Calculated properties

DFT-PBEsol run on Al3GaO6 (Pc) finished: volume per atom = 9 A^3/atom
DFT-HSE06 run on ZrCu2Cd (Fm-3m), on the lattice of ZrCu2Ga finished: lowest q = 0 optical phonon frequency ν_opt (minus sign if imaginary) = 159.7 cm^-1
DFT-r2SCAN run on ZnPb4S3Se2 (R3m), at the lattice parameters of Pb4CdS3Se2 finished: lowest q = 0 optical phonon frequency ν_opt (minus sign if imaginary) = -47.98 cm^-1
AM05 run on zincblende BN, uniaxial [001] strain of +3.6% (remark: without LO-TO splitting) finished: highest Γ-point phonon frequency = 1028 cm^-1; vs measured: unstrained BN (zinc blende, F-43m): highest zone-centre phonon 1055 cm⁻¹ (UV Raman)
HISS run on ordered Ga0.4Al0.6As (I-4m2) finished: volume per atom = 23 A^3/atom
TASK run on GaVO4 (Cmcm) (remark: doubtful) finished: effective mass of electrons = 3.25 m_0
DFT-r2SCAN run on MoNb5 (P4/mmm) finished: N(E) within ~0.2 eV of E_F = 1.134 states/eV per atom
DFT-HSE06 run on ScLu3B8 (P6/mmm), +2% biaxial strain parallel to (11-20) finished: calculated electronic band gap = 0.0 eV
DFT-r2SCAN run on ZnNaSeH (R-3m), -1.5% biaxial strain parallel to (11-20) finished: volume per atom = 18 A^3/atom
SevenNet-l3i5 (machine-learned potential) run on La2AgC3O9F (P-6m2) finished: lowest q = 0 optical phonon frequency ν_opt (minus sign if imaginary) = 56.81 cm^-1
DFT-r2SCAN run on Ga2GeS (R-3m) finished: heat of formation = -0.1 eV per atom
PET-OMAD-S (machine-learned potential) run on BiTeS (C2/m) (remark: without LO-TO splitting) finished: highest Γ-point phonon frequency = 210 cm^-1
DFT-PBEsol run on MgS2 (R-3m) (remark: doubtful: it relaxed to a cell whose proportions differ from the given one's by over 8%) finished: highest Gamma-point phonon wavenumber of the calculated cell = 508.8 cm^-1
DFT-HSE06 run on BiZn3Sr3As2H3 (R3) finished: lowest q = 0 optical phonon frequency ν_opt (minus sign if imaginary) = 68.34 cm^-1
DFT-HSE06 run on Sr4As (Pm-3m), on the lattice of Ba4As (remark: doubtful: the average over energy may be far from the value at the Fermi level itself, and can even change the other way) finished: N(E) within ~0.2 eV of E_F = 1.100 states/eV per atom
DFT-r2SCAN run on CdMg2S3 (Cc), at the lattice parameters of Mg2ZnS3 (remark: without LO-TO splitting) finished: highest Γ-point phonon frequency = 405 cm^-1